First-principles data

outdiffusion of hydrogen at the NiSi₂(111) surface with Si termination (2.0 at./nm² of H, subsurface-to-surface migration between the most stable sites, starting depth up to 2.58 Å, not corrected for tunneling) was studied in rev-vdW-DF2 + harmonic transition-state theory (remark: not checked against measurements), where its log₁₀(k/s⁻¹) at 200 °C equals 10.8, its log₁₀(k/s⁻¹) at 300 °C equals 11.3 and its log₁₀(k/s⁻¹) at 400 °C equals 11.6.

the gas-phase dissociation ZnMe(SiCl3)⁺ → Zn(SiCl3) + CH3⁺ was studied in ωB97M-V//ωB97X-D3(BJ) (remark: not checked against measurements), where its fragmentation energy at 0 K equals 3.82 eV.

Within LAK on r2SCAN geometries, an O atom (bonded to 2 In and 2 Zn; 3.17 Å from the defect) at an O vacancy holding one H (charge +1; as H on metal; the missing O was bonded to 2 In and 2 Zn; nearest metals Zn at 1.8 Å, Zn at 1.9 Å, In at 2.2 Å, In at 2.6 Å and Ga at 3.4 Å) in amorphous In-Ga-Zn-O (In:Ga:Zn = 2:1:2) (remark: such values missed their lab check; a learned potential made the glass) is found to have a NQCC C_Q for ¹⁷O of 1.80 MHz.

Within r2SCAN+rVV10, the reaction PH3(g) → PH2* + H* (dissociative adsorption) at the two atoms of one dimer (bare Si and bare Si) on clean Si(001)-(2×1) under −1.5% biaxial strain (2.29 nm² surface cell) (remark: not checked against measurements) is found to have an adsorption energy before reaction (negative if bound) of -1.30 eV and a reaction energy from separated reactants to product of -2.35 eV.

an added gallium atom in amorphous SiOₓ at x = 1.5 (charge state 0, averaged over the lowest-energy site in each cell) was studied in r2SCAN+rVV10 on r2SCAN geometries (remark: not checked against measurements; the glass is a bond-switching model; the glass settled further in some cells), where its E_sol (ref. bulk Ga) equals 1.86 eV and its dissolution energy with respect to a free Ga atom equals -1.17 eV.

The reaction RuCpEt(CO)2 → C9H9O2Ru* + H* (by C-H scission; RuCpEt(CO)2 = dicarbonyl(cyclopentadienyl)(ethyl)ruthenium) at a full inhibitor layer of aniline (bound by aniline → C6H6N* + ½ H2; 1.9 per nm²) on clean Ru(0001) (1.57 nm² supercell) was studied in r2SCAN+rVV10 (remark: an unconfirmed saddle), where its length of the reacting C–H bond in the transition-state structure equals 1.48 angstrom, its length of the reacting H–Ru bond in the transition-state structure equals 1.87 angstrom and its length of the reacting C–Ru bond in the transition-state structure equals 2.14 angstrom.

An O atom (bonded to 2 In and 2 Zn at 2.01 to 2.19 Å) in amorphous InGaZnO4 of low density (5.24 g/cm³) (defect-free, quenched sample 6) was studied in LAK on r2SCAN geometries (remark: such values missed their lab check; a learned potential made the glass; the sign means little, as η is near 1), where its NQCC C_Q for ¹⁷O equals -1.61 MHz.

Re on Ge's site in zinc-blende GeSi (F-43m) was studied in r²SCAN, where its QTAIM charge of the Re atom with the defect in the -1 charge state equals -1.26 e.

The band of the bend of OH bonded to two Hf (the lower in wavenumber of 2 such; 2 modes per cell) at the reacting site before the step OH* + EtSH → SEt* + H2O on hydroxylated (-111) face of monoclinic-phase HfO₂ with singly coordinated OH at 2.3 nm⁻² and bridging OH at 2.3 nm⁻² (cell area 1.3 nm²) was studied in GGA-PBEsol (remark: such values missed their lab check in r2SCAN+rVV10), where its intensity-weighted mean harmonic frequency equals 1015 cm^-1.

AlH₃Br_ad → AlH₃_ad + Br_ad on Al-terminated γ-TiAl (110) was studied in r2SCAN+rVV10//rev-vdW-DF2 (remark: the same calculation in rev-vdW-DF2 missed its lab check; a bond is so stretched that an adsorbate may be little more than its pieces; the slab's lower magnetic state isn't used), where its activation barrier relative to the adsorbed reactant equals 0.70 eV.

The reaction Nb-O + H2O → Nb-OH + H-O of one molecule with one Nb-O bond in Nb₂O₅ (amorphous) (before the reactant molecule is introduced, at a 2.05 Å bond chosen as representative, target Nb bound to 7 O, leaving-group O shared by 2 Nb with a bridging angle of 110°) was studied in r2SCAN+rVV10 (remark: a learned potential made the glass), where its attacked-Nb Bader charge equals 2.85 e and its Bader charge on the leaving O atom equals -1.05 e.

the aqueous cleavage of the Ge-Si bond of Ge(SiH3)(OH)2-SiH3 (a cluster model of SiGe) by OH⁻ (3 further explicit waters, etchant at 1 mol/L, associative path) was studied in r2SCAN-D4/SMD//B3LYP-D4 (remark: this method missed its lab check; ωB97M-V's barriers for Ge and SiGe are far above those from measured etch rates), where its Gibbs energy of activation at 25 °C taken as the largest increase from the reactants or any preceding minimum equals 71.3 kJ mol⁻¹ and its log10 of the per-bond transition state theory rate in s⁻¹ at 25 °C in 1 M etchant equals 0.3.

An O atom (bonded to 2 In and 2 Ga; 3.33 Å from the defect) at interstitial H (charge -1; as a hydroxyl; nearest metals Ga at 2.4 Å, Zn at 2.6 Å, Zn at 2.6 Å, In at 2.8 Å and Ga at 2.9 Å) in amorphous In-Ga-Zn-O (In:Ga:Zn = 2:2:1) was studied in HSE06 on r2SCAN geometries (remark: such values missed their lab check; a learned potential made the glass; it may ionize in a larger cell; metals trap two of the electrons, and in HSE06 such forms are almost never as stable as charge +1), where its NQCC C_Q for ¹⁷O equals -2.33 MHz.

Within HSE06 + Boltzmann transport with a constant mean free path, ZrLa₃Sb₅ (P6₃/mcm) (at the r2SCAN equilibrium geometry) (remark: the same calculation in r2SCAN missed its lab check; without dispersion, so weakly bound layers or chains may lie too far apart; may not be converged; so anisotropic that a polycrystal's value can lie far from the mean) is found to have a Hall carrier density at 295 K from the absolute value of the average Hall coefficient of 1.06 ×10²² cm⁻³ and a Hall-effect mobility at 295 K per nm of carrier mean free path of 1.69 cm² V⁻¹ s⁻¹.

Within r2SCAN+rVV10, one Ne atom in hydrogenated amorphous silicon carbonitride (SiCN:H) with 21% H (modelled as Si46N32C26H28) (remark: not checked against measurements; the glass is a bond-switching model; in some cells counted from a lower form of the glass) is found to have a binding energy at the deepest site in the host (free gas as zero, negative if bound, median across 5 cells) of -0.15 eV and a median solution energy over 5 cells with zero-point correction (most favourable site in each, relative to the free gas, negative if bound) of -0.14 eV.

Measurements on Ir4Ca3Ge4 (I-43m) find a = 7.57 Å (293 K, powder X-ray diffraction). Ir₄Ca₃Ge₄ (I-43m) was studied in r²SCAN, where its length of lattice vector a equals 7.583 angstrom.

carbon on the oxygen site with added fluorine near the interface of a-Al₂O₃ on a-InGaZnO₄ (d_int = 1.2 Å (in a-InGaZnO₄, from interface #1)) was studied in r²SCAN (remark: one site in one model; one charge is only metastable; a nearby site is lower; a lower state of another sort isn't counted; includes a wider rearrangement of the stack; the same calculation in HSE06 missed its lab check), where its ε(+3/+2) − E_VBM, a-InGaZnO₄ equals 3.12 eV.

Within harmonic transition-state theory on r2SCAN+rVV10//rev-vdW-DF2, the reaction MoI4* + Si* → MoI3* + SiI* on Si-terminated Mo3Si(110) (remark: the same calculation in rev-vdW-DF2 missed its lab check on barriers; only an estimate, as no saddle converged) is found to have a log10 k_fwd (s⁻¹ per site, unit coverages) at 200 °C of 7.4, a log10 k_fwd (s⁻¹ per site, unit coverages) at 300 °C of 8.3, a log10 k_fwd (s⁻¹ per site, unit coverages) at 400 °C of 9.0 and a log10 of the reverse rate constant in s⁻¹ at 300 °C, per site at unit coverages of 3.5.

The reaction Mo(CO)6 → Mo(CO)5* + CO on β-Si3N4(0001) with 6.0 Cl and 6.0 NH per nm² (1.50 nm² cell) was studied in HSE06-D3(BJ)//r2SCAN+rVV10 (remark: not checked against measurements), where its E(adsorbed products) − E(separated reactants) equals 0.67 eV, its net reaction energy with reactants and products at infinite separation equals 0.83 eV and its energy of desorption of the volatile product equals 0.16 eV.

the F⁻ + MnOF⁺ ion-pair channel of gas-phase MnOF₂ under electron impact was studied in PBE0-D3(BJ)//ωB97X-D3(BJ) (remark: not checked against measurements), where its thermochemical threshold Eth(0 K) equals 11.11 eV.

Within RPBE ΔSCF on r2SCAN+rVV10 geometries, a C atom (bonded to 2 H, C and S) of intact adsorbed EtSH on Ir(111), with a quarter layer of O in fcc hollows (2×2) (coverage 0.98 per nm²) (remark: its lab check passed, but had no case like this) is found to have a C 1s BE (vs. EF, one-point calibration to experiment) of 284.84 eV.

the gas-phase dissociative electron attachment e⁻ + n-C3F7OCH3 → C2F5⁻ + CH3OCF2 (parent molecule: heptafluoropropyl methyl ether) was studied in PBE0-D3(BJ)//ωB97X-D3(BJ) (remark: not checked against measurements), where its thermochemical threshold Eth(0 K) equals 2.01 eV.

Within harmonic transition-state theory on rev-vdW-DF2, the reaction SiH3SiH2SiH2* → SiH2SiH2* + SiH3* on Si/Ti-terminated C54-TiSi2(131) (axes a < b < c) (remark: this method missed its lab check on barriers; a bond is so stretched that an adsorbate may be little more than its pieces; the path may not begin at the reactant's pose) is found to have a log10 of the forward rate coefficient in s⁻¹ at 200 °C of 7.5, a log10 of the forward rate coefficient in s⁻¹ at 300 °C of 8.4 and a log10 of the forward rate coefficient in s⁻¹ at 400 °C of 9.1.

Within B3LYP-D4/C-PCM with no outer waters, [Co(C₃H₅NO₂S)(H₂O)₃] dissolved in water (octahedral, quartet, ligand bound by 1 amine N, 1 carboxyl O and 1 thiol S; ligand, in any protonation state: L-cysteinate) is found to have an O-H bond distance (most positive H) of 0.970 angstrom, an E_ZPE of 424.4 kJ mol⁻¹ and a number of atoms coordinated to Co of 6.

amorphous SiO₂ bearing 4.1 OH per nm², with adsorbed NH₃ (coverage 0.69 × 10¹⁴ cm⁻², molecular state) was studied in rev-vdW-DF2//r2SCAN+rVV10 (remark: the same calculation in r2SCAN+rVV10 missed its lab check; one small patch, and a learned potential made the glass; the surface is metastable, as it has a lower form), where its adsorption energy E_ads (negative = exothermic) equals -0.89 eV.

Within PBE0-D3(BJ), the gas-phase reaction ZnHI → ZnH + I is found to have a ΔH_diss(298 K) of the bond of 328.3 kJ mol⁻¹ and a ΔS(298 K, 1 bar) for the reaction of 120 J/(mol K).

the gas-phase dissociative electron attachment e⁻ + CF3I → CF3⁻ + I was studied in PBE0-D3(BJ)//ωB97X-D3(BJ) (remark: not checked against measurements), where its thermochemical threshold Eth(0 K) equals 0.72 eV.

Within HSE, a vacancy of Ga in zinc-blende GaAs (F-43m) (charge -2, spin 1/2, about C3v symmetry, nucleus: Ga with 4 As at 2.45 to 2.48 Å, 2.45 Å from the atom with the most spin, mean of 3 alike) (remark: sensitive to the k-mesh; the isotropic part lacks core polarization) is found to have a gallium-69 contact hyperfine constant of -39.3 MHz and an axial hyperfine coupling constant b of ⁶⁹Ga (with A∥ = a + 2b) of 4.65 MHz.

Within HSE, the (Hᵢ–Hᵢ) defect complex in α-Al₂O₃ (R-3c) (charge +1, spin 1/2, about C1 symmetry, nucleus: Al with 6 O at 1.90 to 1.93 Å and 1 H at 1.98 Å, 1.98 Å from the atom with the most spin) (remark: this charge is never the stable one) is found to have a ²⁷Al nuclear quadrupole coupling constant (NQCC) of 0.25 MHz, a Voronoi atomic spin population ρ of -0.002 electrons, a s contribution to the site's PAW-sphere spin magnetisation of -0.002 electrons, an integrated p spin density inside the atomic PAW sphere of -0.003 electrons and a d contribution to the site's PAW-sphere spin magnetisation of 0.002 electrons.

The (Fᵢ–Vac_Ge) defect complex in Ge-I (at the measured lattice, charge -2, spin 1/2, about C1 symmetry, nucleus: Ge with 3 Ge at 2.46 to 2.52 Å and 1 F at 2.60 Å, with the most spin) was studied in HSE (remark: probably depends on the cell's size; sensitive to the k-mesh; the isotropic part lacks core polarization), where its isotropic ⁷³Ge hyperfine constant equals -234 MHz and its ⁷³Ge anisotropic hf coupling A_aniso (A∥ = A_iso + 2A_aniso) equals -9.61 MHz.

Experimentally, ZnO (P63mc) has a defect level above the valence band of 180 meV (for N, acceptor, photoluminescence). N on O's site in wurtzite ZnO (P63mc) was studied in HSE (remark: the host's gap may be too narrow; not checked against measurements), where its E(+1/0) - E_VBM equals 0.39 eV, its donor ionization energy (+1/0) equals 2.16 eV, its acceptor ionization energy (0/−1) equals 1.37 eV and its E_CBM - E(0/−1) equals 1.18 eV.

Within harmonic transition-state theory on RPBE//rev-vdW-DF2, the reaction Si2Cl6* → SiCl2SiCl3* + Cl* on Si-terminated CoSi2(111) precovered with 2.0 Co(Cp) per nm² (1.49 nm² cell) (remark: the barrier may be too low, as DFT didn't follow the whole path; the reactant is unbound in this method, so this means little) is found to have a log10 of the forward rate coefficient in s⁻¹ at 200 °C of 3.2, a log10 of the forward rate coefficient in s⁻¹ at 300 °C of 5.0 and a log10 of the forward rate coefficient in s⁻¹ at 400 °C of 6.2.